α-Li2O, biaxially strained by +2% in the (111) plane by PET-MAD-S 1.6 (machine-learned potential) => V/N 8.2 Å³ per atom; vs experiment: unstrained Li2O (Fm-3m): volume 8.22 Å³/atom (diffraction)
Au3InSb (P2/m, monoclinic), uniaxially strained by -3% along [001] by DFT (PBEsol) => electronic density of states near the Fermi level (within about 0.2 eV) 0.358 states/eV per atom, uniaxial stress (+ tensile, − compressive) -1.699 GPa
AsMnO3 (I4mm, tetragonal) by rev-vdW-DF2 => net magnetization 0.19 μ_B/atom
FeB-type TiSi, uniaxially strained by -1% along [100] by PET-OMat-S (machine-learned potential) => V/N 14.9 Å³ per atom
TiMoSeTe3, sheet, on the lattice of WMoSeTe3 by HSE06 hybrid DFT => computed bandgap 0.00 eV
MnCoPdNi (Pmmm, orthorhombic), (100) plane strained biaxially by -3%, remaining dimensions unchanged by r2SCAN meta-GGA => net magnetization 1.66 μ_B/atom
Mo3NbS8 (Pmm2, orthorhombic) by vdW-DF-C09 => computed bandgap 0.00 eV
Zr3VN4 (Pm-3m, cubic), biaxially strained by +1% in the (001) plane by LAK => electronic density of states near the Fermi level (within about 0.4 eV) 0.198 states/eV per atom, max. atomic spin moment m_s 2.246 Bohr magnetons
TeSe2 (P4_32_12, tetragonal), (110) plane strained biaxially by +2%, remaining dimensions unchanged by DFT (PBEsol) => directional harmonic mean hole mass ⟨1/m_h*⟩⁻¹ 0.493 m0
Ba2PdO3 (Immm, orthorhombic), biaxially strained by +3% in the (001) plane by MACE-MPA-0 (machine-learned potential) => V/N 18.9 Å³ per atom; vs experiment: unstrained Ba2PdO3 (Immm): volume 17.39 Å³/atom (diffraction)
PbSi5C6 (P3m1, trigonal), biaxially strained by -2.4% in the (0001) plane by DFT-LDA => computed bandgap 0.00 eV
MoAl2 (I4/mmm, tetragonal) by r2SCAN meta-GGA => electronic density of states near the Fermi level (within about 0.2 eV) 0.860 states/eV per atom, average v_F 3.241 10⁵ m/s
Sn2Si (Imma, orthorhombic), uniaxially strained by +1% along [010] by SCAN => electronic density of states near the Fermi level (within about 0.2 eV) 0.069 states/eV per atom
TaNbO5 (Pmm2, orthorhombic) by SevenNet-0+D3(BJ) (machine-learned potential) (remark: doubtful) => V/N 12.7 Å³ per atom
Hf2SnS3Se3, 2D form, isotropic in-plane strain of +1.5% by DFT (PBE) => computed bandgap 0.51 eV
1T-HfSe2 (P-3m1, trigonal), (0001) plane strained biaxially by +3%, remaining dimensions unchanged by DFT-LDA => electron effective mass 0.50 m0